First-principles data

At the HISS level, Sc4Ti2MgZnN2 (I4/mmm, tetragonal) shows a volume of 16.2 Å³ per atom.
At the CAM-B3LYP level, Li2NaInCl6 (R3) (-1.6% biaxial strain in the (10-10) plane) shows a volume of 21.9 Å³ per atom.
At the MACE-MPA-0 (machine-learned potential) level, θ-MnN (I4/mmm) shows a volume of 9.1 Å³ per atom.
According to MACE-MPA-0 (machine-learned potential), Cs2KRbAu4Se4 (Imm2, orthorhombic) (-1% uniaxial strain along [100]) (remark: doubtful: it relaxed to a cell whose proportions differ from the given one's by over 8%) has a volume of 37.6 Å³ per atom.
According to WC, ScGa2AlN4 (Amm2) (+0.75% uniaxial strain along [100]) has a volume of 12.1 Å³ per atom.
At the r2SCAN+rVV10 level, the Ni-Au-Pb compound NiAuPb2 (P-3m1, trigonal) shows a volume of 21.4 Å³ per atom.
At the MACE-MPA-0 (machine-learned potential) level, the Ti-W-Al compound TiW2Al2 (P4/mbm, tetragonal) shows a volume of 15.3 Å³ per atom.
At the HSE level, La4N2S3 (C2/c, monoclinic) shows a volume of 23.6 Å³ per atom.
According to r2SCAN+SOC, SnSi4C (Imm2, orthorhombic) (at 4 GPa) has a volume of 17.9 Å³ per atom.
At the r²SCAN level, cesium rubidium chloride (Cs3RbCl4) (Cmmm, orthorhombic) shows a volume of 41.3 Å³ per atom.
At the GGA-PBEsol level, the Zr-Ti-Zn compound ZrTiZn4 (F-43m, cubic) shows a volume of 15.3 Å³ per atom.
According to GGA-PBEsol, CaZnCdGaAl (C2, monoclinic) has a volume of 20.1 Å³ per atom.
According to Tersoff (force field), SiGe (Iba2, orthorhombic) has a volume of 19.6 Å³ per atom.
At the HSE level, the Cs-In compound CsIn2 (Imma, orthorhombic) shows a volume of 37.2 Å³ per atom.
According to PET-OMat-S (machine-learned potential), Sr4Ag (Pm-3m) has a volume of 49.5 Å³ per atom.
According to MS-B86bl, Ga4As3Sb (R3m, rhombohedral) has a volume of 24.7 Å³ per atom.
According to rev-vdW-DF2, 1T-HfSe2 (+2% uniaxial strain along [0001]) has a volume of 25.3 Å³ per atom.
At the HSE06+D3 level, TeAsI (P3m1, trigonal) shows a volume of 31.6 Å³ per atom.
At the PET-MAD-S 1.6+D3(BJ) (machine-learned potential) level, trigonal Se (P3121) (at 2 GPa) shows a volume of 24.5 Å³ per atom. When Se (P3121) at ambient pressure is measured, the volume is 26.10 Å³/atom (diffraction).
At the LDA level, Fe2P-type Pd2Ge shows a volume of 14.4 Å³ per atom.
At the r²SCAN level, cesium tin mercury iodide (Cs2SnHgI6) (R-3, rhombohedral) shows a volume of 45.3 Å³ per atom.
According to LC-ωPBE, MgHg4SeTe4 (Imm2, orthorhombic) (at 2 GPa) has a volume of 30.7 Å³ per atom.
According to r²SCAN, In5N3As2 (R-3m, rhombohedral) has a volume of 16.5 Å³ per atom.
At the SG4 level, cubic CsYbCl3 shows a volume of 30.1 Å³ per atom.
According to PET-MAD-S 1.6 (machine-learned potential), tin germanide (SnGe) (R-3m, rhombohedral) (at 1 GPa) has a volume of 28.9 Å³ per atom.
According to PET-OMat-S (machine-learned potential), barium strontium titanium selenide (BaSrTiSe4) (P2_1/m, monoclinic) has a volume of 31.3 Å³ per atom.
At the r²SCAN level, calcium cadmium oxide (Ca3CdO4) (Cmmm, orthorhombic) shows a volume of 13.5 Å³ per atom.
At the HSE level, chalcopyrite MgGeSb2 shows a volume of 31.3 Å³ per atom.
At the r²SCAN level, Ge2Sn5Si (Cmm2, orthorhombic) (+1.5% biaxial strain in the (001) plane) shows a volume of 32.1 Å³ per atom.
According to LAK, BaIrRhP2 (I-4m2) has a volume of 20.6 Å³ per atom.
According to GFN1-xTB (tight binding), tin silicide (SnSi11) (Pmm2, orthorhombic) has a volume of 22.6 Å³ per atom.
At the GGA-PBEsol level, Ag2InGaSeTe3 (P1) (at 6 GPa) shows a volume of 25.2 Å³ per atom.